DFT results

rutile GeO2 (P42/mnm); PBE0@PBE; calculated band gap E<sub>g</sub> 4.15 eV; vs experimental value: band gap = 4.68 eV (rutile, 10 K, optical absorption)
YScGaN3 (P3m1), -1.5% biaxial strain in the (0001) plane; mBJ; electron effective mass m* 0.44 m0
HfN (P6<sub>3</sub>/mmc, No. 194); DFT-PBEsol; room-temperature resistivity 13.6 μΩ·cm; vs experimental value: HfN (cubic, Fm-3m): resistivity = 33 μΩ cm (298 K)
Zr<sub>2</sub>HfN<sub>3</sub> (P-3m1, No. 164); WC; mean atomic volume 11.8 Å³/atom
MgHgS<sub>2</sub> (P-4m2, No. 115), biaxially strained by +2% in the (001) plane; DFT-PBE; electron effective mass m* 0.15 m0
TaRuN (P4/nmm, No. 129); TPSS; D(E) averaged from about 0.2 eV below to about 0.2 eV above E<sub>F</sub> 0.635 states/eV per atom
marcasite-type FeSe<sub>2</sub>; DFT (LDA); calculated band gap E<sub>g</sub> 0.22 eV; vs experimental value: band gap = 1.0 eV (orthorhombic)
AlB2-type ZrB<sub>2</sub>, 7.5 GPa; DFT-PBEsol (remark: without LO-TO splitting); ω<sub>max</sub>(Γ) 820 1/cm
antifluorite Li<sub>2</sub>S (Fm-3m, No. 225), 15 GPa; WC; mean atomic volume 12.3 Å³/atom; vs experimental value: Li2S (Fm-3m) at ambient pressure: volume = 15.62 Å³/atom (diffraction)
TaSiC<sub>2</sub> (R3m, No. 160); PET-OMat-S (machine-learned potential); mean atomic volume 12.4 Å³/atom
A15 Nb<sub>3</sub>Ir; PET-OMAD-S (machine-learned potential); B<sub>0</sub> 206 GPa
CsCl-type TiOs; DFT-PBEsol; a 3.061 Å; density 13.79 g/cm³; average nearest-neighbor distance 2.651 Å; Os–neighbour distance averaged over the 8 closest atoms 2.651 Å; vs experimental value: a = 3.08 Å (diffraction)
Hg<sub>2</sub>ZnS<sub>3</sub> (P3m1, No. 156); SevenNet-0 (machine-learned potential); c<sub>44</sub> 13.02 GPa; Poisson's ratio ν<sub>H</sub> in the Hill approximation 0.366; polycrystalline longitudinal sound velocity 3.371 km s⁻¹; speed of sound (shear waves, polycrystal) 1.551 km s⁻¹; Debye temperature from elastic constants 178.6 K
KNbS<sub>2</sub> (P6<sub>3</sub>/mmc, No. 194); rev-vdW-DF2; mean atomic volume 20.1 Å³/atom; vs experimental value: volume = 19.65 Å³/atom (diffraction)
Pb<sub>4</sub>TeSe<sub>3</sub> (Pm-3m, No. 221); DFT-PBE; mean atomic volume 31.5 Å³/atom
In<sub>3</sub>NP<sub>2</sub> (Imm2, No. 44); DFT-PBEsol; lowest zone-centre optic mode frequency (negative when imaginary) 62.55 1/cm
LiAsCl<sub>6</sub> (R-3, No. 148); DFT-PBEsol; c<sub>33</sub> 41.43 GPa; c<sub>44</sub> 7.97 GPa; Poisson's ratio ν<sub>H</sub> in the Hill approximation 0.291; polycrystalline longitudinal sound velocity 3.209 km s⁻¹; speed of sound (shear waves, polycrystal) 1.743 km s⁻¹; Debye temperature from elastic constants 206.2 K
BaSrNBr (P2/m); DFT (LDA); mean atomic volume 25.5 Å³/atom
AlSb (F-43m), +1% biaxial strain in the (001) plane; PBEsol on HSE06 bands + spin-orbit coupling; μ<sub>n</sub> (directional avg., T = 300 K) 539.2 cm2/V·s; electron mobility (strain-plane average, 300 K) 722.0 cm2/V·s; electron mobility μ<sub>⊥</sub> (perpendicular to the strained plane, T = 300 K) 173.6 cm2/V·s; direction-averaged hole drift mobility at 300 K 693.8 cm2/V·s; mean in-plane hole mobility at 300 K (plane of strain) 601.3 cm2/V·s; hole mobility perpendicular to the strained plane at 300 K 878.8 cm2/V·s; vs experimental value: unstrained AlSb (cubic, F-43m): electron mobility = 200 cm²/(V s) (300 K); unstrained AlSb (zincblende, F-43m): hole mobility = 0.04 m²/(V s) (298 K)
GaAl<sub>2</sub>P<sub>2</sub>Sb (I-4m2, No. 119); WC; electron effective mass m* 0.35 m0
antifluorite Na<sub>2</sub>S; HSE06@PBE; calculated band gap E<sub>g</sub> 3.48 eV
AlBNP (P3m1), +1.6% biaxial strain in the (0001) plane; HSE06@PBE; calculated minimum vertical band gap 2.090 eV
ZrPd<sub>2</sub>Si<sub>2</sub> (I4/mmm, No. 139); DFT (r2SCAN); calculated band gap E<sub>g</sub> 0.00 eV
2H-SiC (P63mc), at 6 GPa; MEAM (force field); mean atomic volume 10.1 Å³/atom; vs experimental value: SiC (P63mc) at ambient pressure: volume = 10.34 Å³/atom (diffraction)